First-principles data

ordered Mg0.5Zn0.5O [Pmc21], +2% uniaxial strain along [100] / r²SCAN / energy difference ΔE with respect to the unstrained lattice 1.826 meV atom⁻¹ / stress along the uniaxial loading direction (positive for tension) 2.471 GPa
CdSSeZn [Pmm2], +1.6% biaxial strain in the (001) plane / GW (G0W0 from PBE) / calculated VBM–CBM gap 1.62 eV [lab value: Cd0.5Zn0.5S0.5Se0.5 (wurtzite, P63mc): band gap 2.43 eV (film, 300 K, optical transmission)]